Within r2SCAN+U+rVV10, rhombohedral EuTi₁₆Ge₁₅O₄₈ (space group R3) (remark: the magnetic order is undecided) is found to have a maximum atomic magnetic moment μ_max of 6.56 μ_B, a μ_0M_s of 0.07 T and an energy of the lowest non-ferromagnetic order relative to the ferromagnetic state of 0.0 meV per magnetic atom.
tetragonal Sc₅Ni₂Sn (space group I4/mcm) was studied in r2SCAN (remark: the magnetic order is undecided), where its maximum atomic magnetic moment μ_max equals 0.09 μ_B, its μ_0M_s equals 0.02 T and its absolute spin polarisation at the Fermi level equals 19 %.
As measured, FeAl (Pm-3m) has an ordered moment of 0 μB (for Fe). FeAl (space group P4/mmm) was studied in r2SCAN, where its maximum atomic magnetic moment μ_max equals 2.26 μ_B, its μ_0M_s equals 0.00 T, its absolute spin polarisation at the Fermi level equals 0.00 % and its energy of the lowest non-ferromagnetic order relative to the ferromagnetic state equals -176 meV per magnetic atom.
trigonal Gd₁₇BiO₂₇ (space group P3) was studied in r2SCAN (remark: the magnetic order is undecided), where its maximum atomic magnetic moment μ_max equals 6.86 μ_B, its μ_0M_s equals 0.12 T and its energy of the lowest non-ferromagnetic order relative to the ferromagnetic state equals -5 meV per magnetic atom.
Within r2SCAN+rVV10, rhombohedral HgTa₂S₄ (space group R32) (remark: the magnetic order is undecided) is found to have a maximum atomic magnetic moment μ_max of 0.15 μ_B, a μ_0M_s of 0.03 T, an absolute spin polarisation at the Fermi level of 8 % and an energy of the lowest non-ferromagnetic order relative to the ferromagnetic state of 0.0 meV per magnetic atom.
Within r2SCAN, tetragonal YFeNiSi₂ (space group I4̄m2) is found to have a maximum atomic magnetic moment μ_max of 1.89 μ_B, a μ_0M_s of 0.00 T, an absolute spin polarisation at the Fermi level of 0.00 % and an energy of the lowest non-ferromagnetic order relative to the ferromagnetic state of -62 meV per magnetic atom.
monoclinic Mn₅FeCr₆N₁₂ (space group Cm) was studied in r2SCAN, where its maximum atomic magnetic moment μ_max equals 3.28 μ_B, its μ_0M_s equals 0.00 T, its absolute spin polarisation at the Fermi level equals 0.00 % and its energy of the lowest non-ferromagnetic order relative to the ferromagnetic state equals -122 meV per magnetic atom.
Within r2SCAN, cubic K₄SnO (space group F4̄3m) (remark: the magnetic order is undecided) is found to have a maximum atomic magnetic moment μ_max of 0.04 μ_B, a μ_0M_s of 0.03 T and an absolute spin polarisation at the Fermi level of 100 %.
Within r2SCAN, tetragonal PaNiRhGa₂ (space group P4/nmm) (remark: the magnetic order is undecided) is found to have a maximum atomic magnetic moment μ_max of 0.47 μ_B, a μ_0M_s of 0.10 T, an absolute spin polarisation at the Fermi level of 2 % and an energy of the lowest non-ferromagnetic order relative to the ferromagnetic state of 1 meV per magnetic atom.
triclinic Hf₇RuO₁₆ (space group P1) was studied in r2SCAN, where its maximum atomic magnetic moment μ_max equals 1.11 μ_B, its μ_0M_s equals 0.00 T and its energy of the lowest non-ferromagnetic order relative to the ferromagnetic state equals -2 meV per magnetic atom.
Within r2SCAN, tetragonal Mn₂Al₂Ge (space group P4/nmm) is found to have a maximum atomic magnetic moment μ_max of 3.06 μ_B, a μ_0M_s of 0.00 T, an absolute spin polarisation at the Fermi level of 0.00 % and an energy of the lowest non-ferromagnetic order relative to the ferromagnetic state of -14 meV per magnetic atom.
monoclinic Ca₇Ag₂₄PdF₄₈ (space group Cm) was studied in r2SCAN (remark: the magnetic order is undecided), where its maximum atomic magnetic moment μ_max equals 0.48 μ_B, its μ_0M_s equals 0.07 T, its absolute spin polarisation at the Fermi level equals 100 % and its energy of the lowest non-ferromagnetic order relative to the ferromagnetic state equals 0.6 meV per magnetic atom.
Within r2SCAN, hexagonal Y₂Co₃Ga (space group P6₃/mmc) is found to have a maximum atomic magnetic moment μ_max of 1.76 μ_B, a μ_0M_s of 0.47 T, an absolute spin polarisation at the Fermi level of 57 % and an energy of the lowest non-ferromagnetic order relative to the ferromagnetic state of 7 meV per magnetic atom.
As measured, InCrO3 (Pnma) has an ordered moment of 2.5 μB (for Cr, at 1.5 K, by neutron diffraction, on a polycrystal). monoclinic InCrO₃ (space group P2₁/c) was studied in r2SCAN+U (remark: the magnetic order is undecided), where its maximum atomic magnetic moment μ_max equals 2.48 μ_B, its μ_0M_s equals 0.62 T and its energy of the lowest non-ferromagnetic order relative to the ferromagnetic state equals 0.4 meV per magnetic atom.
orthorhombic Ti₂NiPt (space group Pmmn) was studied in r2SCAN (remark: the magnetic order is undecided), where its maximum atomic magnetic moment μ_max equals 0.25 μ_B, its μ_0M_s equals 0.00 T, its absolute spin polarisation at the Fermi level equals 0.00 % and its energy of the lowest non-ferromagnetic order relative to the ferromagnetic state equals -4 meV per magnetic atom.
tetragonal Ce₄O₅ (space group I4/m) was studied in r2SCAN, where its maximum atomic magnetic moment μ_max equals 0.88 μ_B, its μ_0M_s equals 0.00 T, its absolute spin polarisation at the Fermi level equals 0.00 % and its energy of the lowest non-ferromagnetic order relative to the ferromagnetic state equals -8 meV per magnetic atom.
Co3PtC (space group Pm-3m) was studied in r2SCAN, where its maximum atomic magnetic moment μ_max equals 1.72 μ_B, its μ_0M_s equals 1.20 T, its absolute spin polarisation at the Fermi level equals 53 % and its energy of the lowest non-ferromagnetic order relative to the ferromagnetic state equals 66 meV per magnetic atom.
Within r2SCAN, Sm5Pt2Pb (space group I4/mcm) (remark: 4f moments left out) is found to have a maximum atomic magnetic moment μ_max of 0.04 μ_B, a μ_0M_s of 0.03 T and an absolute spin polarisation at the Fermi level of 9 %.
Within r2SCAN, trigonal HgSi₇(P₂O₇)₈ (space group P3̄) (remark: the magnetic order is undecided) is found to have a maximum atomic magnetic moment μ_max of 0.49 μ_B and a μ_0M_s of 0.02 T.
Within r2SCAN, rhombohedral La₃Ni₄O₁₂ (space group R3̄c) is found to have a maximum atomic magnetic moment μ_max of 0.55 μ_B, a μ_0M_s of 0.05 T, an absolute spin polarisation at the Fermi level of 100 % and an energy of the lowest non-ferromagnetic order relative to the ferromagnetic state of 13 meV per magnetic atom.
In the lab, VMoO5 (P4/n) shows an ordered moment of 0.41 μB (for V, 2 K, neutron powder diffraction). Within r2SCAN+U, VMoO5 (space group C2/m) (remark: the magnetic order is undecided) is found to have a maximum atomic magnetic moment μ_max of 0.34 μ_B, a μ_0M_s of 0.13 T and an energy of the lowest non-ferromagnetic order relative to the ferromagnetic state of 0.0 meV per magnetic atom.
NaLa3Tl4 (space group Im-3m) was studied in r2SCAN, where its maximum atomic magnetic moment μ_max equals 0.13 μ_B, its μ_0M_s equals 0.04 T, its absolute spin polarisation at the Fermi level equals 26 % and its energy of the lowest non-ferromagnetic order relative to the ferromagnetic state equals 6 meV per magnetic atom.
Within r2SCAN, YFeGe2 (space group P21/m) is found to have a maximum atomic magnetic moment μ_max of 1.77 μ_B, a μ_0M_s of 0.00 T, an absolute spin polarisation at the Fermi level of 0.00 % and an energy of the lowest non-ferromagnetic order relative to the ferromagnetic state of -68 meV per magnetic atom.
Within r2SCAN, NiZrN2 (space group R-3m) is found to have a maximum atomic magnetic moment μ_max of 1.48 μ_B, a μ_0M_s of 0.00 T and an energy of the lowest non-ferromagnetic order relative to the ferromagnetic state of -32 meV per magnetic atom.